Calculated properties

In the lab, undoped InGaO3 (β-Ga2O3 type, C2/m) shows a band gap of 3.3 eV (approximate). We ran HSE06@PBE on the neutral Ga_In defect in InGaO3 in R32, No. 155 (cell size N_atoms = 40) and found that its calculated largest gap near EF is 2.880 eV and its calculated gap between the highest occupied and lowest unoccupied levels is 2.880 eV.
In the lab, Zn3CdSe4 (alloy, F-43m) shows a band gap of 2.46 eV (film, 15 K, photoluminescence). We ran DFT-PBEsol on the Mg_Cd defect in Zn3CdSe4 in P-43m, No. 215 (substitution level 1/4) and found that its calculated largest gap near EF is 0.859 eV and its calculated gap between the highest occupied and lowest unoccupied levels is 0.859 eV.
When a neutral Ca vacancy in CsCaBr3 in P63/mmc (30-atom cell) is calculated with DFT-HSE06 (remark: doubtful: the cell's symmetry or starting geometry may have kept it from a lower structure), the calculated largest gap near EF is 4.751 eV, the calculated gap between the highest occupied and lowest unoccupied levels is 0.314 eV and the largest local magnetic moment (spin contribution) is 0.241 Bohr magnetons.
Experiment gives As2S3 (orpiment, P21/c) a band gap of 2.6 eV (approximate). We ran HSE06@PBE on As2S3 in C2/m and found that its calculated largest gap near EF is 1.438 eV and its calculated gap between the highest occupied and lowest unoccupied levels is 1.438 eV.
We ran DFT-PBEsol on La5LuO9 in Cm, No. 8 and found that its calculated largest gap near EF is 3.807 eV and its calculated gap between the highest occupied and lowest unoccupied levels is 3.807 eV.
When the neutral V_O defect (next to 1 H) in KH2PO3S in Cm, No. 8 (cell size N_atoms = 32) is calculated with DFT-r2SCAN, the calculated largest gap near EF is 5.304 eV and the calculated gap between the highest occupied and lowest unoccupied levels is 5.304 eV.
As measured, BaSrTi2O6 (alloy, Pm-3m) has a band gap of 3.46 eV (film, optical absorption edge). We ran r²SCAN0 on BST50 (BaSrTi2O6) in R3m, No. 160 and found that its calculated largest gap near EF is 4.690 eV and its calculated gap between the highest occupied and lowest unoccupied levels is 4.690 eV.
When the neutral V_Sc defect (site 2 of 2) in Sc2InGaO6 in R3, No. 146 (cell size N_atoms = 40) is calculated with DFT-HSE06, the calculated largest gap near EF is 2.488 eV, the calculated gap between the highest occupied and lowest unoccupied levels is 1.662 eV, the total magnetic moment per cell is 3 Bohr magnetons and the largest local magnetic moment (spin contribution) is 0.665 Bohr magnetons.
When the N_O defect (1-fold site) in Ga3PO7 in R3m, No. 160 (substitution level 1/21) is calculated with DFT-PBE, the calculated largest gap near EF is 2.856 eV and the calculated gap between the highest occupied and lowest unoccupied levels is 0.000 eV.
We ran HSE03 on a neutral O vacancy (4-fold site) in HgZnO2 in P3m1 (36-atom cell) and found that its calculated largest gap near EF is 0.968 eV and its calculated gap between the highest occupied and lowest unoccupied levels is 0.968 eV.
When an ultrathin sheet of bismuth(III) telluride (Bi2Te3) is calculated with DFT-HSE06, the calculated largest gap near EF is 1.441 eV and the calculated gap between the highest occupied and lowest unoccupied levels is 1.441 eV.
When the Sb_Si defect (site 3 of 4) in GeSi2N4 in Pm, No. 6 (Sb doping level: 12.5%) is calculated with DFT-HSE06, the calculated largest gap near EF is 2.653 eV and the calculated gap between the highest occupied and lowest unoccupied levels is 0.000 eV.
We ran DFT-PBEsol on a neutral As-on-Sb antisite (site 2 of 4) in GaAl7As4Sb4 in P1 (32-atom cell) (remark: doubtful: it relaxed to a cell whose proportions differ from the given one's by over 8%) and found that its calculated largest gap near EF is 0.546 eV and its calculated gap between the highest occupied and lowest unoccupied levels is 0.546 eV.
We ran DFT-PBEsol on Cu substituting for Cd (site 3 of 3) in CdZnTe2 in P3m1 (1 in 9) and found that its calculated largest gap near EF is 0.602 eV and its calculated gap between the highest occupied and lowest unoccupied levels is 0.000 eV.
We ran revPBE+D3(BJ) on the neutral V_Li defect in LiC in Immm, No. 71 (cell size N_atoms = 32) and found that its calculated largest gap near EF is 3.358 eV and its calculated gap between the highest occupied and lowest unoccupied levels is 0.000 eV.
When La4MgOS6 in P63mc, No. 186 is calculated with DFT-HSE06, the calculated largest gap near EF is 3.866 eV and the calculated gap between the highest occupied and lowest unoccupied levels is 3.866 eV.
In experiments on PbSe (Fm-3m), the band gap is 0.26 eV (NaCl type, at L). When rocksalt lead(II) selenide is calculated with DFT-PBE, the calculated largest gap near EF is 0.438 eV and the calculated gap between the highest occupied and lowest unoccupied levels is 0.438 eV.
Experiment gives Si3N4 (amorphous) a band gap of 5.0 eV (approximate value). When β-silicon nitride is calculated with PBE+D3(BJ), the calculated largest gap near EF is 4.190 eV and the calculated gap between the highest occupied and lowest unoccupied levels is 4.190 eV.
When SnGe3Si2N8 in Pm is calculated with HSE06@PBE, the calculated largest gap near EF is 3.593 eV and the calculated gap between the highest occupied and lowest unoccupied levels is 3.593 eV.
We ran mBJ on the C_N defect (site 6 of 8) in Zn4Si3GeN8 in P1, No. 1 (substitution level 1/16) (remark: doubtful) and found that its calculated largest gap near EF is 1.961 eV.
In experiments on undoped CdTeMoO6 (tetragonal, P-421m), the band gap is 3.59 eV. When the Zn_Cd defect in CdTeMoO6 in P-421m, No. 113 (substitution level 1/4) is calculated with HSE06@PBE, the calculated largest gap near EF is 4.478 eV and the calculated gap between the highest occupied and lowest unoccupied levels is 4.478 eV.
In the lab, undoped GaF3 (rhombohedral, R-3c) shows a band gap of 9.6 eV. When the Fe_Ga defect in rhombohedral gallium trifluoride (substitution level 1/8) is calculated with DFT-PBE, the calculated largest gap near EF is 1.922 eV and the calculated gap between the highest occupied and lowest unoccupied levels is 1.922 eV.
We ran HSE06@PBE on the Na_Li defect (site 1 of 2) in Li2TaNbO6 in R3, No. 146 (substitution level 1/8) and found that its calculated largest gap near EF is 5.334 eV and its calculated gap between the highest occupied and lowest unoccupied levels is 5.334 eV.
We ran HSEsol on the Sc_Al defect (site 2 of 2) in GaAlN2 in P3m1, No. 156 (substitution level 1/8) and found that its calculated largest gap near EF is 4.010 eV and its calculated gap between the highest occupied and lowest unoccupied levels is 4.010 eV.